Compound & Symmetry & Case & Theory & Mean atomic volume [Å³/atom] & lab value \\
\hline
Si8C3Ge5 & Cm, monoclinic & -1.2% biaxial strain parallel to (001) & GGA-PBEsol & 16.6 & - \\
ZrTiNb2N4 & C2/m & - & GGA-PBE & 10.9 & - \\
GeBi3SbTe7 & P3m1, trigonal & - & rev-vdW-DF2 & 32.9 & - \\
chalcopyrite copper indium diselenide & - & -1% biaxial strain parallel to (001) & GGA-PBE & 25.2 & unstrained CuInSe2 (I-42d): volume 24.24 Å³/atom (diffraction) \\
hexagonal nickel monosulfide & - & - & LDA & 12.5 & volume 13.71 Å³/atom (300 K, diffraction) \\
Mo4SSe7 & P3m1, trigonal & +1% biaxial strain parallel to (0001) & rev-vdW-DF2 & 20.5 & - \\
Pt2SnSi & Pmn2_1, orthorhombic & +1% biaxial strain parallel to (001) & r²SCAN & 17.5 & - \\
TiNbSi4 & P21/m & - & r²SCAN & 14.6 & - \\